Simulation summary

At the VASP (PBEsol with hybrid band edges) level, a diamond (C) crystal grown at a temperature of 850 °C with 10^17.3 boron atoms per cubic centimeter (remark: an upper limit) shows a log10 of the compensating charge per cm³ of 12.
According to RPBE, the (001) surface of La2RuPd (space group Amm2) has an adsorption energy of N by RPBE of -0.18 eV.
At the r2SCAN meta-GGA level, rhombohedral Li₂Er₈H₈S₉ (space group R3m, no. 160) shows an energy of formation of -1.74 eV/atom.
According to r2SCAN meta-GGA, orthorhombic La₂Ni₂In (space group Cmmm, no. 65) has a net moment of 0.00 μB/atom.
According to r²SCAN+rVV10, tetragonal Mg₂PdAg (space group P4/mmm, no. 123) has a volume of 16.7 Å³/atom.
According to r2SCAN meta-GGA, TaSi2 (space group I4/mmm) has a calculated band gap of 0.00 eV. In experiments on TaSi2 (P6422), the band gap is 0 eV (a metal, no gap).
According to r2SCAN meta-GGA, PdAsP (space group Cc) has an energy of formation of -0.39 eV/atom.
According to r2SCAN meta-GGA, YCuSe2 (space group C2/m) has a density of 5.56 g/cm³, an energy above competing phases of 3 meV/atom and a cohesive energy of 4.70 eV/atom. Experimentally, YCuSe2 (trigonal, P-3) has a density of 5.57 g/cm³ (X-ray).